* GeLi$_{4}$S$_{6}$Si (Cm, no. 8), (010) slab, 17.7 Å film: HSEsol calculated smallest direct gap 3.503 eV
* CHf$_{4}$N$_{3}$ (C2/m, no. 12): r²SCAN shortest distance between two atoms 2.247 Å
* GeO$_{8}$Sn$_{3}$ (Pmmm, no. 47), neutral oxygen vacancy (V$_\text{O}$) (site 1 of 4), 24-atom cell: GGA-PBEsol calculated widest gap near the Fermi level 1.065 eV, calculated gap between filled and empty levels 1.065 eV
* GeSi$_{3}$ (P3m1, no. 156), indium replacing silicon (In$_\text{Si}$) (site 8 of 12), 1 in 48: DFT-LDA (remark: doubtful: it includes the strain energy of another functional's geometry) substitution energy 1.1 eV
* cesium silver oxide (CsAgO) (I4/mmm, no. 139), chlorine replacing oxygen (Cl$_\text{O}$), 1 in 12: GGA-PBEsol (remark: doubtful) substitution energy 1.4 eV
* trigonal Te (P3121), (10-11) surface, 5.3 Å film: GGA-PBEsol work function 5.1 eV [observed: Te (hexagonal, P3121): work function = 4.95 eV]
* MoSe$_{2}$Te$_{2}$W (P$\bar{6}$m2, no. 187), neutral selenium-on-tungsten antisite defect (Se$_\text{W}$), 24-atom cell: HSE (remark: doubtful) net spin moment of the cell 0.500 μB, largest spin moment on one atom 0.061 μB
* molybdenum rhenium sulfide (MoReS$_{4}$) (Cm, no. 8): DFT-LDA density of states within about 0.2 eV of the Fermi level 0.437 states/eV per atom
* ZrSiTe (zirconium silicon telluride) (P4/nmm, no. 129), (100) slab, 7.4 Å film: GGA-PBEsol mean distance to the nearest neighbour 2.694 Å, distance between the film's outermost nuclei 5.888 Å, shortest distance between two atoms 2.468 Å
* BaSrTi$_{2}$O$_{6}$ (BST50) (Fm$\bar{3}$m, no. 225): GGA-PBEsol highest zone-centre vibration of the computed cell 787.0 cm⁻¹
* L10 PdPt (P4/mmm, no. 123): GGA-PBE density 16.26 g/cm³, mean distance to the nearest neighbour 2.791 Å, mean distance from Pt to its 12 nearest neighbours 2.792 Å, mean distance from Pd to its 12 nearest neighbours 2.792 Å
* berndtite (tin disulfide) (P$\bar{3}$m1, no. 164), isolated sheet, 2 layers: PBE+D3(BJ) mean electron effective mass 0.39 electron masses
* α-cristobalite silica (P4$_{1}$2$_{1}$2, no. 92), (001) slab, 10.3 Å film: HSE06@PBE calculated smallest direct gap 5.755 eV [observed: bulk SiO2 (P42/mnm): optical gap = 8.75 eV (single crystal, 290 K, optical absorption threshold)]
* RhF$_{3}$ (rhodium trifluoride) (R$\bar{3}$c, no. 167): HSE06@PBE calculated widest gap near the Fermi level 2.619 eV, calculated gap between filled and empty levels 2.619 eV
* Hf$_{2}$S$_{3}$Te (P3m1, no. 156), neutral tellurium vacancy (V$_\text{Te}$), 24-atom cell, from the pure elements: PBE+D3(BJ) formation energy 2.9 eV
* SSeSi (P3m1, no. 156), isolated sheet, 1 layer: MACE-MPA-0+D3(BJ) (machine-learned potential) cleavage energy 0.4 J/m²
* manganese vanadium oxide (MnVO$_{4}$) (Cmmm, no. 65), (100) slab, 9.5 Å film: GGA-PBE surface energy 0.6 J/m²
* GePbSi$_{14}$ (P$\bar{4}$2m, no. 111), neutral silicon vacancy (V$_\text{Si}$) (site 3 of 5), 32-atom cell, from the pure elements: GGA-PBE (remark: doubtful: it includes the strain energy of another functional's geometry) formation energy 2.4 eV
* AsIMg$_{2}$ (R3m, no. 160), (11$\bar{2}$0) slab, 6.7 Å film: PBE+D3 electron affinity 3.6 eV
* C$_{6}$Si$_{5}$Sn (P3m1, no. 156), boron replacing silicon (B$_\text{Si}$) (site 5 of 5), 1 in 20: GFN1-xTB (tight binding) calculated widest gap near the Fermi level 1.756 eV, calculated gap between filled and empty levels 0.000 eV
* wurtzite magnesium oxide (P6$_{3}$mc, no. 186), neutral oxygen interstitial (O$_\text{i}$), 48-atom cell, O-rich: GGA-PBEsol formation energy 1.2 eV
* intermetallic RuRh$_{2}$CoAl$_{4}$ (P4mm, no. 99), (110) slab, 6.2 Å film: r²SCAN density of states within about 0.2 eV of the Fermi level 0.575 states/eV per atom
* titanium gallium aluminum carbide (Ti$_{4}$GaAlC$_{2}$) (P$\bar{6}$m2, no. 187), neutral titanium-on-aluminum antisite defect (Ti$_\text{Al}$), 32-atom cell, from the pure elements: AM05 (remark: doubtful: it includes the strain energy of another functional's geometry) formation energy 1.3 eV
* In3P2Sb (Imm2), (100) surface, 8.7 Å film: HSE electron affinity 3.7 eV
* Cs2TiCl3Br3 (R3m), (11-20) surface, 3.7 Å film: GGA-PBEsol surface energy 0.1 J/m²
* 12R-PbI2 (R-3m), sheet, 2 layers: PBE+D3(BJ) calculated band gap 2.5 eV [observed: PbI2 (P63mc): optical gap = 2.58 eV (nanostructure, 3 layers, 3 nm, 4 K, exciton photoluminescence peak wavelength)]
* α-zirconium, (0001) slab, 12.8 Å film: GGA-PBEsol mean distance to the nearest neighbour 3.053 Å, distance between the film's outermost nuclei 10.01 Å, shortest distance between two atoms 3.021 Å
* TaNbAs2 (Imm2), (010) surface, 5.2 Å film: DFT-LDA work function 4.7 eV
* Pd (Fm-3m), Cu substituting for Pd, 1 in 27: GGA-PBEsol substitution energy -0.3 eV
* LaCuOS (lanthanum copper oxysulfide) (P4/nmm, no. 129): GGA-PBEsol lattice constant a 3.936 Å, lattice constant c 8.381 Å [observed: a = 3.999, c = 8.522 Å (polycrystal, X-ray diffraction)]
* 2H-SSeW, isolated sheet, 1 layer: HSE (remark: doubtful) ionization potential 6.2 eV
* TiCoSi (P31m), neutral Ti vacancy, 27-atom cell: r²SCAN density of states within about 0.4 eV of the Fermi level 0.628 states/eV per atom